Computed values

1. Ba3CoSb2O9 (space group P63/mmc): r2SCAN+U magnetization M 0.0 μ_B/atom [experiment: saturation moment per atom 0.1293 μB (single crystal, in a saturating field, along c, 1.3 K, pulsed-field magnetization above the 32.8 T saturation field)]
2. Pr2MgSi2 (space group P4/mbm), (310) surface: DFT (r2SCAN) surface energy per unit area 1.2 J/m²
3. Sr2Eu2In2N (space group I41/amd): r2SCAN+rVV10 formation energy per atom -0.7 eV per atom
4. Mg2PtSn intermetallic (space group #216): DFT (r2SCAN) atomic volume 18 Å^3/atom
5. cesium magnesium tin phosphide Cs2Mg3SnP4 (space group #72): DFT (r2SCAN) G-modulus 18 GPa, Young's modulus 45 GPa
6. HfTi3N4 (space group Cmmm), (201) surface, sites: 1: RPA, on RPBE's structures hydrogen adsorption energy in the random phase approximation -0.24 eV
7. L11 PdPt: r2SCAN+rVV10 (remark: the magnetic order is undecided) highest magnetic moment on any atom 0.36 μB, Js 0.26 T, absolute value of the spin polarization at EF 26 %, E(lowest non-FM order) − E(FM) 2 meV per magnetic atom
8. double perovskite La2ZnPtO6: a hybrid's calculation of manganese's light (HSE06 ΔSCF on r2SCAN+U's structure, scaled to measurement) Mn²⁺ emission energy 1.51 eV
9. orthorhombic NdGaO3: HSE06 (on a learned potential's structures, which DFT didn't relax again where its forces were small, with any size correction from that potential's own relaxations, and in HSE06's lattice) (remark: here with no correction for the supercell's size) Em(V_O) along the lowest-barrier path (HSE06) 0.40 eV
10. manganese iron cobalt phosphide MnFeCo2P2 (space group #26): DFT (r2SCAN) G-modulus 107 GPa, Young's modulus 273 GPa
11. La3MgBi5 (space group P63/mcm), (10-10) surface: DFT-PBEsol E_vac − EF 3.8 eV
12. α-Si3N4, Sc_Si defect: the study of a defect (r2SCAN, along one configuration coordinate) FWHM of the defect emission band at 300 K 0.60 eV, defect Huang-Rhys factor S 7.5